Compound; Space group; System; Functional; Remark; Result; lab value
delafossite copper aluminum oxide; R-3m; -; DD-RSH-CAM; -; "computed largest energy gap near the Fermi level 4.435 eV; computed energy gap between occupied and unoccupied states 4.435 eV"; -
Mg2AsN3; Cmc2_1; substitutional selenium on the nitrogen site (SeN) (next to 1 As), sublattice concentration 1/24; PBEsol0; doubtful: the cell isn't fully relaxed; "computed largest energy gap near the Fermi level 1.951 eV; computed energy gap between occupied and unoccupied states 1.951 eV; net spin magnetization integrated over the cell 1 μ_B; largest on-site spin moment 0.252 μ_B"; -
Bi6O8S; R-3; -; HSE06 hybrid DFT; -; "computed largest energy gap near the Fermi level 2.967 eV; computed energy gap between occupied and unoccupied states 2.967 eV"; -
β-magnesium molybdate; -; substitutional ruthenium on the magnesium site (RuMg) (site 1 of 2), sublattice concentration 1/4; HSE06 hybrid DFT; doubtful; computed largest energy gap near the Fermi level 2.492 eV; undoped MgMoO4 (C2/m): band gap = 4.97 eV (single crystal, optical absorption edge)